DFT results

Calculations on La₃TaO₇ (space group C222₁, orthorhombic) with PBEsol yield a lowest optical phonon frequency at Γ (imaginary shown as negative) of 26.54 cm^-1, an average electronic part of the relative permittivity of 4.844 and a direction-averaged n(0) of 2.201.
Calculations on Au₃Ga₂B (space group Pmm2, orthorhombic) with PBEsol yield a formation energy from the elements of 0.18 eV per atom.
Calculations on Ti₂VSn (space group Ama2, orthorhombic) with HSE06 yield a computed bandgap energy of 0.00 eV.
With PBEsol, we obtain for TiZrWN₃ (space group P6̄, hexagonal) (at the lattice parameters of TiNbWN₃) a ρλ along the c-axis of 15.87 10⁻¹⁶ Ω m².
With r2SCAN, we obtain for Sn₃Ge₄C (space group P3m1, trigonal) a lowest optical phonon frequency at Γ (imaginary shown as negative) of 34.77 cm^-1.
With PET-OMAD-S (machine-learned potential), we obtain for tetragonal WO3 (space group P4/ncc) (-1.5% uniaxial strain along [110]) (remark: without LO-TO splitting) a highest optical phonon frequency at Γ of 1051 cm^-1.
Calculations on Cd5S4Se (space group R3m) (at 4 GPa) with HSE06 (remark: without LO-TO splitting) yield a highest optical phonon frequency at Γ of 319 cm^-1.
Calculations on germanium monosulfide (space group P2₁3, cubic) with BLYP yield an average volume per atom of 26.4 A^3/atom. Measurements on GeS (Pnma) find a volume of 20.48 Å³/atom (diffraction).
With vdW-DF-cx, we obtain for La2Pd2GeAs (space group P-6m2) a N(E) within ~0.2 eV of EF of 0.562 states/eV per atom.
Calculations on NbOCl₂Br (space group C2/m, monoclinic) (P = 2 GPa) with r²SCAN+D3(BJ) yield a longest O–X distance (X = first-shell neighbor) of 1.904 Å and a relative volume variation of -8.673 %.
Calculations on AlBN2 (space group P3m1) (at 10 GPa) with r2SCAN yield a computed min. direct gap of 6.034 eV.
Calculations on Pb₂HgSn₃Se₆ (space group C2/m, monoclinic) (under uniaxial strain of -1% in the [010] direction) with r2SCAN yield a lowest optical phonon frequency at Γ (imaginary shown as negative) of -41.53 cm^-1.
Calculations on MgCu2GeSeTe3 (space group Cm) (on the lattice of MgCu2SiSeTe3) with LDA (remark: doubtful: the gap is so narrow that the bands may be crossed or inverted) yield a computed min. direct gap of 0.098 eV.
Calculations on In4S4TeSe (space group C2/m) with PET-MAD-S 1.6 (machine-learned potential) yield an average volume per atom of 25.9 A^3/atom.
With HSE06, we obtain for Zr5Si (space group Cmmm) (on the lattice of Ta5Si) a N(E) within ~0.2 eV of EF of 0.924 states/eV per atom.
Calculations on Ta10CoCu (space group C2/m) with MS-PBEl yield a N(E) within ~0.4 eV of EF of 0.722 states/eV per atom, a spin polarization near the Fermi level of 1.27 % and a largest local magnetic moment (spin contribution) of 1.381 μ_B.
Calculations on CsTcF₆ (space group Fm3̄m, cubic) with SevenNet-0 (machine-learned potential) (remark: without LO-TO splitting) yield a highest optical phonon frequency at Γ of 581 cm^-1.
Calculations on aluminum vanadate (space group P2/c, monoclinic) (P = 3 GPa) with HSE06 yield a computed bandgap energy of 2.82 eV.
Calculations on Zr3N4 (space group C2/m) with LDA yield a formation energy from the elements of -1.93 eV per atom.
Calculations on KSrI₃ (space group Cmcm, orthorhombic) (P = 8 GPa) with HSE06 yield a computed min. direct gap of 4.292 eV.
With MACE-MPA-0 (machine-learned potential), we obtain for BaRhSi3 (space group Fmm2) an average volume per atom of 19.8 A^3/atom.
With r2SCAN, we obtain for Pd₂CuSn₄ (space group R3̄m, rhombohedral) ([0001]–[11̄00] shear strain: +5.4%) a lowest optical phonon frequency at Γ (imaginary shown as negative) of 46.99 cm^-1.
With r2SCAN, we obtain for ZnAl₂B₆ (space group P6/mmm, hexagonal) an ab-plane electron-phonon resistivity at room temperature of 4.948 uOhm cm, a c-axis ρe-ph at room temperature of 2.716 uOhm cm, a λe-ph of 0.308 and an electron mean free path at room temperature of 36.51 nm.
With r²SCAN+D3(BJ)-ATM, we obtain for SrAgAl₂Si (space group Imm2, orthorhombic) a computed bandgap energy of 0.00 eV.
Calculations on AgCuSn (space group P6̄m2, hexagonal) (at the lattice parameters of AgCuGa) with LDA yield a N(E) within ~0.2 eV of EF of 0.232 states/eV per atom and an average electron speed at the Fermi level of 9.228 10⁵ m/s.
With PET-OMat-S (machine-learned potential), we obtain for InAu₅Al (space group P4/mmm, tetragonal) a Hill-averaged shear modulus GH of 17.31 GPa, a VRH Young's modulus of 49.24 GPa, an elastic stiffness coefficient c11 of 132.1 GPa, an elastic stiffness coefficient c12 of 82.27 GPa, an elastic stiffness coefficient c13 of 95.49 GPa and an elastic stiffness coefficient c33 of 144.5 GPa.
Calculations on Ti3N2 (space group R-3m) (on the lattice of Hf3N2) with PET-OMat-S (machine-learned potential) (remark: without LO-TO splitting) yield a highest optical phonon frequency at Γ of 439 cm^-1.
Calculations on BaZn₂GaSn (space group I4mm, tetragonal) with PBEsol yield a bulk modulus of 53 GPa.
With PET-OMat-S (machine-learned potential), we obtain for FeB-type HfSi (space group Pnma) a formation energy from the elements of -0.81 eV per atom. Measurements on it find a formation enthalpy of -142.26 kJ/mol.
With r²SCAN-L, we obtain for TiCu₂Al (space group Fm3̄m, cubic) a formation energy from the elements of -0.31 eV per atom.
With PBEsol, we obtain for HfNiP (space group P6₃/mmc, hexagonal) a ρλ along the c-axis of 10.22 10⁻¹⁶ Ω m².
With HISS+SOC, we obtain for Mg₂ZnN₂ (space group I4/mmm, tetragonal) a computed bandgap energy of 1.72 eV.